rev-vdW-DF2 predicts that ordered In1.5Al0.5NSb (space group Cmm2, #35) (external pressure of 2 GPa) has a density of states within about 0.2 eV of the Fermi level of 0.268 states/eV per atom.

PBE predicts that a freestanding sheet of SnCuO2 (-1.2% in-plane uniaxial strain perpendicular to the shortest lattice vector) (remark: doubtful) has a work function of 5.1 eV.

PBEsol predicts that ordered In0.5Ga0.5As0.5Sb0.5 (space group R3m, #160) has a lattice constant a of 4.314 Å, a lattice constant c of 21.11 Å, a density of 5.580 g/cm³, a mean distance to the nearest neighbour of 2.547 Å, a shortest distance from Sb to its first shell of neighbours of 2.643 Å and a longest distance from Sb to its first shell of neighbours of 2.822 Å.

PBEsol gives SiSn (space group R3m) a formation energy of 0.1 eV/atom.

r2SCAN predicts that Sr2In2AlPb (space group P3m1) has a density of states within about 0.2 eV of the Fermi level of 0.501 states/eV per atom.

r²SCAN+rVV10 gives Pt3Se4Te2 (space group P3m1, #156) a density of states within about 0.2 eV of the Fermi level of 0.275 states/eV per atom.

MACE-MPA-0 (machine-learned potential) gives Hf4NbN5 (space group R-3m, #166) a lowest optical phonon at the zone centre (negative if imaginary) of 69.70 cm⁻¹.

PBE gives rocksalt ZrN (space group Fm-3m, #225) a density of states within about 0.2 eV of the Fermi level of 0.339 states/eV per atom.

MEAM (force field) gives Co2Fe2Ni (space group I4mm) a volume of 11 Å³/atom.

PBEsol predicts that Hf4AuMgAl6 (space group C2/m) has a mean distance from the Mg site to its 6 nearest neighbours of 2.642 Å.

GFN1-xTB (tight binding) gives ordered Ge0.5Si2.5N4 (space group Pm, #6) (-1% (001) biaxial strain) a computed smallest direct gap of 4.176 eV.

r²SCAN0 gives MnPSe3 (space group C2/m, #12) a computed band gap of 2.9 eV. In the lab, MnPSe3 (R-3) shows a band gap of 2.5 eV.

r2SCAN predicts that LaYO3 (space group P3m1, #156) has a shear modulus (Hill average) of 37.78 GPa, a Young's modulus (Hill average) of 103.5 GPa, an elastic constant C11 of 222.4 GPa, an elastic constant C12 of 143.4 GPa and an elastic constant C13 of 89.12 GPa.

LAK gives ordered Mg0.5Zn0.5Te (space group R3m, #160) a volume of 32 Å³/atom.

PBEsol predicts that Nb5C2N3 (space group R-3m, #166) has a density of 8.213 g/cm³, a mean distance to the nearest neighbour of 2.188 Å, a lattice constant a of 3.111 Å, a lattice constant c of 38.39 Å and a mean distance from the Nb site to its 6 nearest neighbours of 2.206 Å.

r²SCAN+rVV10 predicts that ReMoO6 (space group P4/mmm, #123) (remark: doubtful: the cells may differ in a second way, such as a distortion that only some of them made, so their differences needn't come from the stated change) has an energy relative to the P4212 order of 2.789 meV/atom.